First-principles data

wulfenite (PbMoO4) (space group I41/a)
functional: rMS-RPBEl
computed minimum vertical band gap: 2.973 eV

InCuSn2 (space group P4/mmm), at the lattice parameters of Ag2CuIn
functional: HSE
remark: doubtful
average Fermi velocity: 11.03 10⁵ m/s

ZnCu2SiS2Te2 (space group C2), under biaxial strain of -0.75% in the (001) plane
functional: DD-r²SCANH
computed band gap: 1.83 eV

TaNi6Sn (space group P4/mmm), +2% biaxial strain in the (110) plane, other dimensions held
functional: PET-OMat-S (machine-learned potential)
lowest optical phonon frequency at Γ (imaginary shown as negative): 98.90 cm⁻¹

AgAuSe4 (space group P2/c)
functional: GGA-PBEsol
heat of formation: -0.07 eV/atom

Ga3In2SbAs4 (space group R3m)
functional: r²SCAN
remark: without LO-TO splitting
highest-frequency Γ mode without LO–TO splitting: 254 cm⁻¹

Sc2PbGeO6 (space group R3), at the lattice parameters of PbSc2SnO6
functional: MACE-MPA-0 (machine-learned potential)
lowest optical phonon frequency at Γ (imaginary shown as negative): 59.44 cm⁻¹

Sn8Au2PdNi (space group I4/mmm)
functional: GGA-PBEsol
D(E) averaged from about 0.4 eV below to about 0.4 eV above EF: 0.454 states/eV per atom
modulus of rigidity (Hill average): 9.42 GPa
E_Hill: 27.23 GPa
maximum phonon frequency at Γ (simulation cell): 157.6 cm⁻¹
mixing energy relative to PdAuSn4 and NiAuSn4 in the P4/mmm structure: -0.820 meV per atom
Voigt-Reuss-Hill Poisson ratio ν_VRH: 0.446

GeCu2O4 (space group C2/c)
functional: GGA-PBEsol
computed band gap: 0.00 eV

Li4NCl (space group R-3m), under biaxial strain of -0.5% in the (0001) plane
functional: PBE0@PBE
computed band gap: 3.54 eV

Al4CuNiIr2 (space group Cmmm)
functional: MACE-MPA-0 (machine-learned potential)
lowest optical phonon frequency at Γ (imaginary shown as negative): 87.85 cm⁻¹

Li2HfZn2In (space group I4/mmm)
functional: r²SCAN
cell volume per atom: 16.7 A^3/atom

3R graphite (carbon), P = 2 GPa
functional: r²SCAN+rVV10
cell volume per atom: 8.3 A^3/atom
experiment: C (R-3m) at ambient pressure: volume = 8.74 Å³/atom (diffraction)

ordered HgS0.6Te0.4 (space group I-4m2)
functional: HISS
computed band gap: 0.17 eV

SnZr3 (space group Cmcm), at the lattice parameters of Ti3Sn
functional: r²SCAN
D(E) averaged from about 0.2 eV below to about 0.2 eV above EF: 0.573 states/eV per atom

Mg2BaGe2 (space group Fmmm)
functional: BEEF-vdW
D(E) averaged from about 0.4 eV below to about 0.4 eV above EF: 0.351 states/eV per atom